Crystal; Space group; Case; Functional; Remark; Result; measured
FeNiO2; P4/mmm; -; revPBE; doubtful; "average DOS within approximately ±0.4 eV of the Fermi level 1.057 states/eV per atom; spin polarisation in the vicinity of the Fermi level -40.29 %"; -
TaW3S4Se4; P3m1; Nb substituting for W (site 3 of 3), 1 in 9; PBE+D3(BJ); -; "a 3.266 Å; unit cell dimension c 24.66 Å; average distance from the impurity site to the 6 nearest atoms 2.513 Å; atomic volume change ΔΩ/Ω_0 0.502 %"; -
orthorhombic PtSi; Pnma; under -2% of biaxial strain in the (001) plane; GGA-PBE; -; average DOS within approximately ±0.4 eV of the Fermi level 0.243 states/eV per atom; -
Cd3SSe2; P-3m1; (10-10) surface, 13.6 Å film; optB88-vdW; doubtful: it includes the strain energy of another functional's geometry; surface energy 0.77 J/m2; -
orthorhombic CoFe; Imma; (001) face, d_slab = 11.9 Å; GGA-PBEsol; -; "average nearest-neighbor distance 2.400 Å; slab thickness between the outermost nuclei 10.03 Å; minimum nearest-neighbour distance 2.350 Å"; -
MnP-type palladium monosilicide; Pnma; -; GGA-PBEsol; -; "density 7.653 g/cc; average nearest-neighbor distance 2.436 Å; a 5.593 Å; b-axis length 3.424 Å; unit cell dimension c 6.095 Å; average nearest-neighbor distance around Si (CN = 8) 2.569 Å"; density 7.69 g/cm³, a = 5.599, b = 3.381, c = 6.133 Å (diffraction, on the paper's own axes)
Ti2C; Fd-3m; (001) surface, 6.4 Å film; LDA; -; average DOS within approximately ±0.2 eV of the Fermi level 0.776 states/eV per atom; -
trigonal HfZr2N3; P-3m1; (10-10) face, d_slab = 5.5 Å; GGA-PBEsol; -; work function φ 3.81 eV; -
orthorhombic HgGeSe2; Pmn21; (100) face, d_slab = 3.9 Å; PW91; -; calculated smallest valence-to-conduction band gap at the same k-point 0.591 eV; -
MgCdTe2; P3m1; (11-20) surface, 6.9 Å film; GGA-PBEsol; -; ionization potential (IP) 5.63 eV; -
Pb3SeTe2; P-3m1; (10-10) surface, 11.8 Å film; GGA-PBE; -; EA 4.09 eV; -
orthorhombic TiGeO4; Cmmm; (010) face, d_slab = 12.9 Å; LDA; doubtful: it includes the strain energy of another functional's geometry; surface energy 1.24 J/m2; -
Ge2SSe; -; Al substituting for Ge (next to 2 S and 1 Se) in a sheet, 25% Al; GGA-PBEsol; doubtful; work function φ 3.83 eV; -
B2 rhodium aluminide; -; Rh-site Ir, 1 in every 16 substituted; GGA-PBE; -; average DOS within approximately ±0.4 eV of the Fermi level 0.303 states/eV per atom; -
KLaTi2O6; P4/mmm; Sr substituting for K, 1 in 4; LDA; -; "a 3.860 Å; unit cell dimension c 7.733 Å; average distance from the impurity site to the 12 nearest atoms 2.756 Å; atomic volume change ΔΩ/Ω_0 0.277 %"; -
trigonal Pt2Al3; P-3m1; Pt-site Ni, 1 in every 12 substituted; PET-OMat-S (machine-learned potential); -; energy of substitution 1.13 eV; -
half-Heusler MgCuBi; -; neutral missing Mg atom, 24 atoms per supercell; GGA-PBEsol; -; average DOS within approximately ±0.4 eV of the Fermi level 0.217 states/eV per atom; -
SbI3Cl8; P-1; Se substituting for Cl (site 2 of 4), 1 in 24; r2SCAN+D3(BJ)-ATM; -; "total spin magnetic moment of the cell 1 μ_B; maximum local spin moment 0.417 μ_B"; -
rhombohedral NaCdO2; R-3m; -; PW91; doubtful; average DOS within approximately ±0.4 eV of the Fermi level 0.930 states/eV per atom; -
In6PAs5; P2; Sn substituting for As (site 3 of 3), 1 in 10; LDA; doubtful; energy of substitution 1.23 eV; -
tetragonal NaLiLa2Ti4O12; I4/mmm; -; r²SCAN; doubtful; m_e* 0.66 m₀; -
tetragonal Sc2AlN3; I4/mmm; -; GGA-PBE; -; "a 3.125 Å; unit cell dimension c 13.06 Å; density 4.137 g/cc; average nearest-neighbor distance 2.101 Å; average nearest-neighbor distance around Al (CN = 6) 2.167 Å"; -
tetragonal GaIn2PAs2; I-4m2; (100) face, d_slab = 8.4 Å; GGA-PBE; -; surface energy 0.51 J/m2; -
orthorhombic CdHg3Se2Te2; Cmm2; -; GGA-PBE; -; "polycrystalline shear modulus in the Voigt-Reuss-Hill approximation 12.95 GPa; E_Hill 34.88 GPa; ν (Hill average) 0.347; longitudinal wave speed c_L in a polycrystal 2.815 km s⁻¹; polycrystalline transverse sound velocity 1.363 km s⁻¹; θ_D from the mean sound velocity 141.4 K"; -
NbP; I41md; (110) surface, 3.5 Å film; WC; doubtful: it includes the strain energy of another functional's geometry; surface energy 2.42 J/m2; -
trigonal CrMo3C2N2; P-3m1; (11-20) face, d_slab = 4.2 Å; LDA; -; "average DOS within approximately ±0.2 eV of the Fermi level 0.749 states/eV per atom; spin polarisation in the vicinity of the Fermi level 3.29 %; maximum local spin moment 0.552 μ_B"; -
SnSiO4; Cmmm; (010) surface, 12.9 Å film; GGA-PBEsol; -; EA 5.82 eV; -
monoclinic ordered Hf0.5Zr0.5Si; P21/m; -; MACE-MPA-0 (machine-learned potential); -; lowest zone-center optical phonon frequency (negative if imaginary) 91.91 cm^-1; -
4H-silver; -; (0001) face, d_slab = 16.4 Å; r2SCAN+D3(BJ); -; average DOS within approximately ±0.2 eV of the Fermi level 0.279 states/eV per atom; -
monoclinic Bi3AsSe6; Cm; -; LDA; -; calculated VBM–CBM gap 0.25 eV; -
monoclinic Al3Ga2AsSb4; Cm; -; LAK; -; mean atomic volume 29.3 A^3/atom; -
wurtzite CdS; P63mc; -; GGA-PBE; -; mean atomic volume 26.0 A^3/atom; volume 25.12 Å³/atom (diffraction)